{"formula": "tetragonal Os4 Rh5", "sg": "No. 139", "xc": "r²SCAN+rVV10", "volume [Å³/atom]": 13.7}
{"formula": "cubic Mg1 S2", "sg": "No. 205", "xc": "GGA-PBEsol", "volume [Å³/atom]": 18.6}
{"formula": "tellurite (tellurium dioxide)", "case": "ε_biax = -4.5% in the (001) plane", "xc": "MACE-MPA-0+D3(BJ) (machine-learned potential)", "volume [Å³/atom]": 15.1, "measured": "unstrained TeO2 (Pbca): volume = 15.36 Å³/atom (diffraction)"}
{"formula": "cubic Cs2 F6 Na1 Rh1", "sg": "No. 225", "xc": "HSE", "density [g/cm³]": 4.932, "mean distance to the nearest neighbour [Å]": 2.260, "lattice constant a [Å]": 8.798, "mean distance from the Na site to its 6 nearest neighbours [Å]": 2.404}
{"formula": "tetragonal Ag2 Ge2 U1", "sg": "No. 139", "xc": "r²SCAN-L", "density of states within about 0.2 eV of the Fermi level [states/eV per atom]": 0.535, "spin polarisation near the Fermi level [%]": 49.80, "largest spin moment on one atom [μB]": 2.624}
{"formula": "trigonal Cu1 F6 Rh1", "sg": "No. 163", "xc": "GGA-PBEsol", "largest spin moment on one atom [μB]": 0.740}
{"formula": "hexagonal Ba5 Ga6", "sg": "No. 187", "xc": "r²SCAN", "density [g/cm³]": 5.424, "mean distance to the nearest neighbour [Å]": 3.114, "lattice constant a [Å]": 5.955, "lattice constant c [Å]": 11.02, "mean distance from the Ga site to its first shell of neighbours [Å]": 3.140}
{"formula": "TaCoNiAl5", "sg": "Pmm2", "xc": "r²SCAN", "elastic Debye temperature [K]": 503.8}
{"formula": "monoclinic C1 Si5", "sg": "No. 10", "case": "ε_biax = -0.75% in the (001) plane", "xc": "GFN1-xTB (tight binding)", "calculated band gap [eV]": 0.00}
{"formula": "antiperovskite Ca₃SnO", "case": "ε_biax = +1.5% in the (110) plane", "xc": "WC", "energy relative to the unstrained cell [meV/atom]": 4.241, "mean in-plane stress, positive in tension [GPa]": 2.039}
{"formula": "cubic Al1 Ca1 Ir1 Zr1", "sg": "No. 216", "xc": "r²SCAN", "shear modulus (Hill average) [GPa]": 49.72, "Young's modulus (Hill average) [GPa]": 132.0, "elastic constant C11 [GPa]": 192.2, "elastic constant C12 [GPa]": 94.84, "elastic constant C44 [GPa]": 50.45}
{"formula": "tetragonal Au1 Ba1 Pb1 Zn2", "sg": "No. 107", "xc": "r²SCAN+rVV10", "density of states within about 0.2 eV of the Fermi level [states/eV per atom]": 0.386}
{"formula": "RhAg2Cu2Al5", "sg": "Cm", "xc": "r²SCAN", "density [g/cm³]": 6.272, "mean distance to the nearest neighbour [Å]": 2.527, "lattice constant a [Å]": 12.54, "lattice constant b [Å]": 4.165, "lattice constant c [Å]": 7.025, "β of the conventional cell [°]": 123.0}
{"formula": "triclinic Hg1 Mg2 S1 Te4 Zn2", "sg": "No. 1", "xc": "r²SCAN", "mean electron effective mass [m_e]": 0.14}
{"formula": "K2CdPb", "sg": "Cmcm", "xc": "HSE", "calculated band gap [eV]": 0.22}
{"formula": "cubic Co2 Sc1 Sn1", "sg": "No. 221", "xc": "r²SCAN", "density of states within about 0.4 eV of the Fermi level [states/eV per atom]": 0.468, "spin polarisation near the Fermi level [%]": -5.05, "largest spin moment on one atom [μB]": 1.094, "measured": "Co2 Sc1 Sn1 (Fm-3m): ordered moment = 0.55 μB (for Co, magnetization at 5 K)"}
{"formula": "orthorhombic As2 Be1 Si1", "sg": "No. 38", "xc": "GGA-PBEsol", "formation energy [eV/atom]": -0.13}
{"formula": "ZrS5", "sg": "Cmcm", "xc": "rev-vdW-DF2", "formation energy [eV/atom]": -0.85}
{"formula": "rhombohedral Li2 Mn1 O6 Te1", "sg": "No. 146", "case": "spin-parallel state", "xc": "r²SCAN", "calculated band gap [eV]": 1.67}
{"formula": "La2FeCuGe2", "sg": "P-6m2", "xc": "r²SCAN", "formation energy [eV/atom]": -0.59}
{"formula": "triclinic C₁₄H₂₀MnN₂S₁₀", "sg": "No. 2", "xc": "optB88-vdW", "net magnetic moment [μB/atom]": 0.11}
{"formula": "orthorhombic Cd2 Co1", "sg": "No. 70", "xc": "GGA-PBEsol", "net magnetic moment [μB/atom]": 0.36}
{"formula": "orthorhombic Fe7 Pt1", "sg": "No. 65", "xc": "GGA-PBEsol", "formation energy [eV/atom]": 0.05}
{"formula": "Ti2RhNi8", "sg": "C2/m", "xc": "r²SCAN", "density of states within about 0.4 eV of the Fermi level [states/eV per atom]": 1.104}